Calculated properties

## gallium aluminum sulfide GaAlS₃ [R3̄m, rhombohedral]
HSE06+D3 results
volume: 19 Å³ per atom

## La-Lu-Mg compound La₂LuMg [Fm3̄m, cubic]
r²SCAN results
net magnetic moment: 0.0 μB per atom

## magnesium ruthenium hydride Mg₂RuH₆ [Fm3̄m, cubic], Li(Mg)
r2SCAN, against HSE06's band edges results
defect's donor level, below the conduction-band bottom: 2.71 eV
dopant acceptor level above the valence-band top: 1.82 eV
defect's deepest level, from the nearer band edge: 1.82 eV

## Cs₂SbBr₆ [Fm3̄m, cubic]
vdW-DF-cx results
volume: 35 Å³ per atom

## cesium copper bromide CsCu₂Br₃ [Cmcm, orthorhombic], element: Cu, temperature: 600, vacancies: 0
PET-MAD, by classical dynamics results
log10 of Cu's tracer diffusion coefficient (or its upper limit) at 600 K in the perfect crystal, in dynamics under a universal potential: -6.33 cm²/s
log10 of Cu's ionic conductivity (or its upper limit) at 600 K in the perfect crystal, in dynamics under a universal potential: -1.18 S/cm
activation energy of Cu's diffusion in the perfect crystal, in dynamics under a universal potential: 0.50 eV

## rock-salt lanthanum phosphide
HSE results
theoretical band gap: 0.1 eV

## lanthanum chromium hydride La₂CrH₆ [Fm3̄m, cubic]
r²SCAN results
density: 5.47 g/cm³
energy above competing phases: 105 meV/atom
cohesive energy: 3.32 eV/atom

## cesium platinum phosphide CsPt₂P₂ [I4/mmm, tetragonal]
GGA-PBE results
formation energy: -0.5 eV per atom

## Pt₃Sn/Ru(0001) at 150 °C
RPBE adsorption energies and vibrations in a desorption rate by detailed balance results
desorption temperature: 146 K

## Ruddlesden-Popper NaYTiO₄ [Pbcm, orthorhombic]
r²SCAN results
formation energy: -3.3 eV per atom

## strontium nickel boride SrNi₁₂B₆ [R3̄m, rhombohedral]
r²SCAN results
density: 7.39 g/cm³
energy above competing phases: -55 meV/atom
cohesive energy: 5.34 eV/atom
states at Fermi level: 0.47 per eV per atom

## WSe₂ grown at 1100 °C (anion share 0.55) with Nb at a doping level of 10^19 cm⁻³
HSE06 defect energies in mass action results
log10 of the holes per cm³: 18.17
log10 of the solubility per cm³: 21.03
supersaturation: -1.20 eV

## zirconium titanium nitride ZrTiN₂ [R3̄m, rhombohedral], (101̄4) surface plane
r²SCAN results
barrier to splitting gaseous H2 in r2SCAN: 0.40 eV
barrier to splitting adsorbed H2 in r2SCAN: 0.54 eV
transition-state energy for splitting H2 in r2SCAN: 0.40 eV
adsorption energy of whole H2 in r2SCAN: -0.14 eV
energy of H2's fragments side by side in r2SCAN: -0.46 eV

## ruthenium osmium boride RuOs₃B₄ [P6̄m2, hexagonal], Hᵢ
r²SCAN results
binding energy of one added H atom: -1.17 eV
volume that one added H atom takes up: 3.0 Å³
change of the cell's net moment with one H atom added: 0.00 μB

## scandium ruthenium silicide ScRuSi [P6̄2m, hexagonal], (112̄1) surface plane
PET-MAD (on structures that it relaxed, not DFT) results
barrier to splitting gaseous N2 by a learned potential, which relaxed the structures: 0.00 eV
barrier to splitting adsorbed N2 by a learned potential, which relaxed the structures: 0.98 eV

## germanium monosulfide (GeS) [P1, triclinic]
r2SCAN+D4 results
volume: 22 Å³ per atom
lab value: GeS (Pnma): volume = 20.54 Å³/atom (diffraction)